{"formula": "Ba2LaPt3Sn3", "sg": "R32, #155", "xc": "PBEsol", "DOS within ~0.4 eV of EF [states/eV per atom]": 0.659, "highest zone-center phonon frequency of the computed cell [cm-1]": 181.0}
{"formula": "ordered ScAl0.5Ga0.5", "sg": "Amm2, #38", "xc": "r2SCAN", "DOS within ~0.4 eV of EF [states/eV per atom]": 0.832, "highest zone-center phonon frequency of the computed cell [cm-1]": 337.5}
{"formula": "La3FeBi", "sg": "R3m", "xc": "PBEsol", "DOS within ~0.4 eV of EF [states/eV per atom]": 0.772}
{"formula": "CrAu4", "sg": "C2/m", "xc": "MS-PBEl", "DOS within ~0.4 eV of EF [states/eV per atom]": 0.417, "maximum local spin moment [μB]": 3.712, "measured": "CrAu4 (Au4X structure, I4/m): ordered moment = 3.2 μB (for Cr, literature magnetic measurement)"}
{"formula": "germanium diarsenide", "sg": "Pa-3, #205", "xc": "r2SCAN", "DOS within ~0.4 eV of EF [states/eV per atom]": 0.340, "Hill-averaged shear modulus GH [GPa]": 37.22, "VRH Young's modulus [GPa]": 94.39, "second-order elastic constant C11 [GPa]": 105.8, "second-order elastic constant C12 [GPa]": 48.75, "second-order elastic constant C44 [GPa]": 44.47}
{"formula": "Pd3Ag", "sg": "C2/m, #12", "xc": "r²SCAN+D3(BJ)", "DOS within ~0.4 eV of EF [states/eV per atom]": 1.216}
{"formula": "Y3LuGaB3", "sg": "Cm, #8", "xc": "SG4", "DOS within ~0.4 eV of EF [states/eV per atom]": 0.685}
{"formula": "SrFeMnSi2", "sg": "I-4m2, #119", "xc": "PBEsol", "DOS within ~0.4 eV of EF [states/eV per atom]": 0.703, "spin polarization near the Fermi level [%]": -35.50, "highest zone-center phonon frequency of the computed cell [cm-1]": 407.3, "maximum local spin moment [μB]": 2.037}
{"formula": "BaSr2ZrAl2O9", "sg": "P-3m1, #164", "case": "(0001)-plane biaxial strain: +1%", "xc": "r²SCAN+SOC", "DOS within ~0.4 eV of EF [states/eV per atom]": 0.621, "strain energy per atom [meV atom⁻¹]": 2.361, "mean in-plane normal stress in the tension-positive convention [GPa]": 3.010}
{"formula": "Ge3BiGaTe6", "sg": "R3m, #160", "xc": "rVV10", "DOS within ~0.4 eV of EF [states/eV per atom]": 0.359}
{"formula": "Nb3MoS8", "sg": "R3m, #160", "case": "(0001)-plane biaxial strain: +3%", "xc": "HSE06+D3(BJ)", "DOS within ~0.4 eV of EF [states/eV per atom]": 0.467, "strain energy per atom [meV atom⁻¹]": 27.06, "mean in-plane normal stress in the tension-positive convention [GPa]": 7.733}
{"formula": "Ge3SbGaTe6", "sg": "R3m, #160", "xc": "HSE06", "DOS within ~0.4 eV of EF [states/eV per atom]": 0.261}
{"formula": "Mg2LaGdSc4Pt4", "sg": "C2/m", "xc": "HSE06", "DOS within ~0.4 eV of EF [states/eV per atom]": 0.620, "spin polarization near the Fermi level [%]": -1.30, "maximum local spin moment [μB]": 7.218}
{"formula": "Ti4MgCd", "sg": "Cmmm", "xc": "HSEsol", "remark": "doubtful: the average over energy may be far from the value at the Fermi level itself, and can even change the other way", "DOS within ~0.4 eV of EF [states/eV per atom]": 0.401}
{"formula": "ZrScRh10", "sg": "C2/m, #12", "xc": "LAK", "DOS within ~0.4 eV of EF [states/eV per atom]": 1.039}
{"formula": "Nb4Au3", "sg": "P6/mmm, #191", "xc": "PBEsol+SOC", "DOS within ~0.4 eV of EF [states/eV per atom]": 0.943}
{"formula": "ordered Mg0.5Zn0.5ZrBi", "sg": "Imma, #74", "xc": "r2SCAN", "DOS within ~0.4 eV of EF [states/eV per atom]": 0.438, "highest zone-center phonon frequency of the computed cell [cm-1]": 258.6, "mixing energy relative to MgZrBi and ZnZrBi in the P4/nmm structure [meV atom⁻¹]": 12.06}
{"formula": "Heusler NbRu2Ga", "sg": "Fm-3m", "xc": "r²SCAN+SOC", "DOS within ~0.4 eV of EF [states/eV per atom]": 0.091}
{"formula": "ScZrIn", "sg": "Cmcm, #63", "xc": "LDA (VWN)", "DOS within ~0.4 eV of EF [states/eV per atom]": 1.238}
{"formula": "Pt2Ni2GeSi", "sg": "P4mm", "xc": "HSE06", "DOS within ~0.4 eV of EF [states/eV per atom]": 0.099}
{"formula": "Sn2PtWS3Se5", "sg": "Pm, #6", "xc": "r²SCAN+rVV10", "remark": "doubtful: it relaxed to a cell whose proportions differ from the given one's by over 8%", "DOS within ~0.4 eV of EF [states/eV per atom]": 0.245, "Hill-averaged shear modulus GH [GPa]": 16.25, "VRH Young's modulus [GPa]": 41.82, "highest zone-center phonon frequency of the computed cell [cm-1]": 394.2, "mixing energy relative to Sn2Pt2S3Se5 and Sn2W2S3Se5 in the Pm structure [meV atom⁻¹]": 78.49, "polycrystalline Poisson's ratio ν (Hill average)": 0.287}
{"formula": "B20 PtAl", "xc": "PBEsol+SOC", "DOS within ~0.4 eV of EF [states/eV per atom]": 0.230}
{"formula": "MnVCo6Si4", "sg": "C2/m, #12", "case": "cell parameters taken from MnVCo6Ga4", "xc": "r2SCAN", "DOS within ~0.4 eV of EF [states/eV per atom]": 0.323, "spin polarization near the Fermi level [%]": 81.31, "maximum local spin moment [μB]": 3.545}
{"formula": "Hf2ZrIr6Pt3", "sg": "C2/m, #12", "case": "(001)-plane biaxial strain: -0.75%", "xc": "HSEsol", "DOS within ~0.4 eV of EF [states/eV per atom]": 0.306, "strain energy per atom [meV atom⁻¹]": 3.753, "mean in-plane normal stress in the tension-positive convention [GPa]": -5.487}
{"formula": "Mo6BGe2", "sg": "P-31m", "xc": "HSE06", "DOS within ~0.4 eV of EF [states/eV per atom]": 0.469, "highest zone-center phonon frequency of the computed cell [cm-1]": 653.1}
{"formula": "Mg6Ga3Si2Ge", "sg": "C2, #5", "case": "(001)-plane biaxial strain: -1.6%", "xc": "r²SCAN+SOC", "DOS within ~0.4 eV of EF [states/eV per atom]": 0.177, "strain energy per atom [meV atom⁻¹]": 4.706, "mean in-plane normal stress in the tension-positive convention [GPa]": -2.453}
{"formula": "TaNbRu", "sg": "Fmm2, #42", "xc": "LDA", "DOS within ~0.4 eV of EF [states/eV per atom]": 0.882}
{"formula": "Ta2Ni", "sg": "Fmmm", "xc": "rVV10", "DOS within ~0.4 eV of EF [states/eV per atom]": 0.968}
{"formula": "FePtPdCu", "sg": "F222", "xc": "r2SCAN", "DOS within ~0.4 eV of EF [states/eV per atom]": 0.402, "spin polarization near the Fermi level [%]": -40.39, "maximum local spin moment [μB]": 3.469}
{"formula": "Mo3Pt", "sg": "P2/m, #10", "xc": "HSE06", "DOS within ~0.4 eV of EF [states/eV per atom]": 0.626}
{"formula": "La2W4Pb3SiC2", "sg": "I4mm", "xc": "PBEsol", "DOS within ~0.4 eV of EF [states/eV per atom]": 0.572, "Hill-averaged shear modulus GH [GPa]": 67.19, "VRH Young's modulus [GPa]": 170.7, "second-order elastic constant C11 [GPa]": 271.0, "second-order elastic constant C12 [GPa]": 126.9, "second-order elastic constant C13 [GPa]": 77.77}
{"formula": "Sr8RuIr3", "sg": "Pm-3m, #221", "xc": "r2SCAN", "DOS within ~0.4 eV of EF [states/eV per atom]": 0.724, "highest zone-center phonon frequency of the computed cell [cm-1]": 152.2}